According to r2SCAN+rVV10, BaCuSn3 [I4mm] has a direction-averaged CLTE at room temperature (full QHA with r2SCAN) of 18.0 10⁻⁶/K and a fraction of the positive contribution to thermal expansion canceled by modes with negative Grüneisen parameters at room temperature (r2SCAN) of 0.00 %.
According to r2SCAN+rVV10, La₅Pb₂As [Pbam] has a formation enthalpy of -0.95 eV atom⁻¹.
At the HSE06 level, a neutral vacancy on the oxygen sublattice (V_{O}) in ilmenite ZnSnO₃ shows a vacancy-induced change in total magnetic moment of 0.00 Bohr magnetons.
At the r2SCAN+rVV10 level, Sc4P3Te [R-3m] shows a bulk modulus B of 94 GPa.
According to r²SCAN, La₁₆CoO₁₆Se₃S₈ [Cm] has a volume of 20.4 Å3/atom.
At the r²SCAN level, CuCd2InSe4 [I-42m] shows a bulk modulus B of 56 GPa.
At the r2SCAN+rVV10 level, a neutral vacancy on the selenium sublattice (V_{Se}) in ε-InSe shows a vacancy-induced change in total magnetic moment of 0.00 Bohr magnetons.
In experiments on Sc3Rh5B2 (P4/mbm), the volume is 13.68 Å³/atom (diffraction). At the r2SCAN+rVV10 level, Sc3Rh5B2 [P4/mbm] shows a volume of 13.7 Å3/atom.
According to HSE06, KGa2PS6 [P1] has a calculated VBM–CBM gap of 4.03 eV.
According to r2SCAN, harmonic, Nb5Si3 [P63/mcm] has a lowest Γ-point optical phonon frequency (r2SCAN, negative if imaginary) of 30 cm⁻¹, an ω_max(Γ) (r2SCAN, no LO-TO splitting) of 436 cm⁻¹, a min. cell-doubling phonon freq. (r2SCAN, imaginary as negative) of -27 cm⁻¹, a max. imag. phonon freq. (r2SCAN, listed as negative, 0 if none) of -27 cm⁻¹ and a maximum phonon frequency (r2SCAN) of 437 cm⁻¹.
According to r²SCAN, La₂PdGe [P2₁/m] has a D_calc of 7.03 g/cm³, an energy relative to competing phases of 46 meV/atom, a cohesion energy of 4.85 eV atom⁻¹ and a Fermi-level density of states of 0.37 per eV per atom.
At the r²SCAN level, Sc₂Cu₃ [Cmcm] shows a volume of 16.4 Å3/atom.